* RhNi2 (P-3m1): DFT (PBEsol) (remark: without LO-TO splitting) top zone-centre optical mode 282 cm⁻¹
* ordered CdSe₀.₅Te₀.₅ (#160): PET-OMAD-S+D3(BJ) (machine-learned potential) (remark: without LO-TO splitting) top zone-centre optical mode 185 cm⁻¹
* argutite (germanium dioxide), +1% (001) biaxial strain: DFT (PBEsol) (remark: without LO-TO splitting) top zone-centre optical mode 799 cm⁻¹ [expt.: unstrained GeO2 (rutile, P42/mnm): highest zone-centre phonon 870 cm⁻¹ (single crystal, B2g, Raman)]
* NbO₈Ti₂Y (#82): DFT (PBE) (remark: without LO-TO splitting) top zone-centre optical mode 749 cm⁻¹
* cubic NaTaO3 (Pm-3m), +3% uniaxial strain along [001]: DFT (r2SCAN) (remark: without LO-TO splitting) top zone-centre optical mode 593 cm⁻¹
* PRu₂S (#25): SevenNet-0 (machine-learned potential) (remark: doubtful: it relaxed to a cell whose proportions differ from the given one's by over 8%; without LO-TO splitting) top zone-centre optical mode 399 cm⁻¹
* CoPt (#221): MACE-MPA-0 (machine-learned potential) (remark: without LO-TO splitting) top zone-centre optical mode 173 cm⁻¹
* beta-indium monoselenide: SevenNet-0+D3(BJ) (machine-learned potential) (remark: without LO-TO splitting) top zone-centre optical mode 236 cm⁻¹ [expt.: highest zone-centre phonon 227 cm⁻¹ (micro-Raman at room temperature)]
* Y2LuScO6 (P-6m2): DFT (PBEsol) (remark: without LO-TO splitting) top zone-centre optical mode 648 cm⁻¹
* Al₅Co₂Ir₃ (#12): PET-OMat-S (machine-learned potential) (remark: without LO-TO splitting) top zone-centre optical mode 372 cm⁻¹
* Mo₃ReS₈ (#187): GFN1-xTB (tight binding) (remark: doubtful: it relaxed to a cell whose proportions differ from the given one's by over 8%; without LO-TO splitting) top zone-centre optical mode 403 cm⁻¹
* Ca₃F₈Pb (#221): SevenNet-0 (machine-learned potential) (remark: without LO-TO splitting) top zone-centre optical mode 372 cm⁻¹